At the HSE level, hexagonal Hf6CuTeSe (P-6, No. 174) shows a DOS near EF (about ±0.2 eV) of 0.369 states/eV per atom.
At the HISS level, orthorhombic Fe2PdAl2B2 (Cmmm, No. 65) (-0.8% biaxial strain in the (001) plane) shows a calculated band gap of 0.00 eV.
At the WC level, B2 TiRu (Pm-3m) (-1.5% uniaxial strain along [111]) shows a R(589 nm) of 58.96 %, a n at 589 nm of 5.044, a 589 nm extinction coefficient of 3.554, a n at 193 nm of 0.859 and a 193 nm extinction coefficient of 2.642.
At the optB86b-vdW level, cubic Pd2MnGa (Fm-3m, No. 225) shows a DOS near EF (about ±0.2 eV) of 0.497 states/eV per atom, an average Fermi velocity of 6.329 10⁵ m/s, a spin polarisation of the electronic states near the Fermi level of -21.44 % and a maximum local spin moment of 3.743 Bohr magnetons.
At the mBEEF level, trigonal Sn2VS3Te3 (P3m1, No. 156) shows a DOS near EF (about ±0.2 eV) of 0.457 states/eV per atom, a spin polarisation of the electronic states near the Fermi level of 38.32 % and a maximum local spin moment of 1.854 Bohr magnetons.
At the r²SCAN level, hcp Fe (P63/mmc) (+2% uniaxial strain along [1-100]) shows an a-axis lattice constant of 2.467 Å, a c of 3.831 Å, a density of 9.301 g/cm3, an average nearest-neighbour interatomic distance of 2.380 Å, a min. Fe–1NN distance of 2.380 Å and a maximum distance from Fe to its first-shell neighbors of 2.467 Å. When unstrained Fe (Im-3m) is measured, the density is 7870 kg/m³, or 7.87 g/cm³ (at STP).
According to GGA-PBEsol, orthorhombic NbPt3 (Pmmn, No. 59) has a DOS near EF (about ±0.2 eV) of 0.599 states/eV per atom.
At the r²SCAN level, CrWNi10 (Cm) (remark: doubtful: it includes the strain energy of another functional's geometry) shows a formation energy of 0.07 eV/atom.
According to HSE, orthorhombic CsYHgSe3 (Cmcm, No. 63) (+1.5% uniaxial strain along [010]) has a calculated band gap of 2.34 eV. Experiment gives unstrained CsYHgSe3 (Cmcm) a band gap of 2.54 eV (single crystal, (001) face, single-crystal optical absorption).
According to GGA-PBEsol, monoclinic FrCsAu6Se4 (C2/m, No. 12) has an average volume per atom of 30.0 Å^3/atom.
According to PET-OMat-S (machine-learned potential), tetragonal CoAu4Ni2Cu (P4mm, No. 99) has an average volume per atom of 14.5 Å^3/atom.
At the r²SCAN level, orthorhombic Tl2BiSbO8 (Immm, No. 71) shows a formation energy of -1.04 eV/atom.
According to LDA, orthorhombic PtNO2F6 (Cmmm, No. 65) (-1.6% uniaxial strain along [010]) has a net magnetic moment μ of 0.10 μB per atom.
According to optB88-vdW, monoclinic InB3NP3 (Pm, No. 6) (on the lattice of GaB3NP3) has a DOS near EF (about ±0.2 eV) of 0.152 states/eV per atom.
According to GGA-PBEsol, V2GaS4 (I41/amd) (-2% uniaxial strain along [110]) has a net magnetic moment μ of 0.00 μB per atom.
At the HSE06+D3 level, triclinic C3H5N9 (P-1, No. 2) (+3% biaxial strain in the (001) plane, other dimensions held) shows a calculated direct band gap of 4.920 eV, a strain energy of 1.770 meV/atom and a mean in-plane normal stress in the tension-positive convention of 1.320 GPa.
According to LDA, D019 WIr3 (P6_3/mmc, No. 194) (+6.75% shear strain between [11-20] and [1-100]) has a DOS near EF (about ±0.2 eV) of 0.569 states/eV per atom.
According to HSE, tetragonal Ag2CoSiTe4 (I-42m, No. 121) (remark: doubtful) has a calculated band gap of 0.73 eV.
According to r2SCAN+SOC, orthorhombic Ti6NbAl5 (Cmmm, No. 65) (+0.8% biaxial strain in the (010) plane) has a DOS near EF (about ±0.4 eV) of 0.790 states/eV per atom.
At the PET-OMat-S (machine-learned potential) level, HgMg3S3Te (R3m) shows a VRH shear modulus G of 14.44 GPa, an aggregate Young's modulus Y (VRH) of 39.24 GPa, an elastic stiffness constant C11 of 67.20 GPa, an elastic stiffness constant C12 of 33.83 GPa, an elastic stiffness constant C13 of 34.01 GPa and an elastic stiffness constant C33 of 78.66 GPa.
At the OFR2 level, tetragonal Ta8In (I4/mmm, No. 139) shows a DOS near EF (about ±0.2 eV) of 0.969 states/eV per atom.
At the PBEsol+U+SOC level, cubic SmIr3B (Pm-3m, No. 221) shows a DOS near EF (about ±0.2 eV) of 0.522 states/eV per atom, a maximum local spin moment of 4.919 Bohr magnetons and a magnitude of the largest atomic orbital magnetic moment of 1.943 Bohr magnetons.
According to MACE-MPA-0 (machine-learned potential), Ca2Co2SiN (Immm) (-1% biaxial strain in the (010) plane) has an average volume per atom of 16.0 Å^3/atom.
At the CHGNet 0.3.0 (machine-learned potential) level, monoclinic Na2AuCoO4 (Pm, No. 6) (-2% biaxial strain in the (100) plane) shows an average volume per atom of 14.1 Å^3/atom.
According to HSE, Mo2Co (I4/mcm) has a bulk modulus B of 293 GPa.
At the MACE-MPA-0 (machine-learned potential) level, orthorhombic TiNi2Si6 (Immm, No. 71) (+2% biaxial strain in the (010) plane, other dimensions held) shows a strain energy of 8.160 meV/atom and a mean in-plane normal stress in the tension-positive convention of 4.389 GPa.
At the r²SCAN level, cubic PbSrCrSnO6 (F-43m, No. 216) shows a net magnetic moment μ of 0.20 μB per atom.
At the HSE level, monoclinic La4FeCuCo2Ge8 (Cm, No. 8) (-3% biaxial strain in the (001) plane) shows an average volume per atom of 18.6 Å^3/atom.
According to HSE12, orthorhombic Cr3C2 (Cmcm, No. 63) (+1.2% uniaxial strain along [010]) has an average volume per atom of 8.5 Å^3/atom. Experimentally, unstrained Cr3C2 (Pnma) has a volume of 8.98 Å³/atom (diffraction).
According to GGA-PBEsol, tetragonal Pd9Ni2Te (P4/mmm, No. 123) has a formation energy of -0.03 eV/atom.
At the GGA-PBEsol level, monoclinic BaSr5O6 (C2/m, No. 12) (remark: doubtful) shows a directionally averaged hole effective mass (harmonic mean) of 1.088 m_0.
At the r2SCAN+rVV10 level, tetragonal HfNi4S4 (I-42m, No. 121) shows a DOS near EF (about ±0.2 eV) of 0.813 states/eV per atom.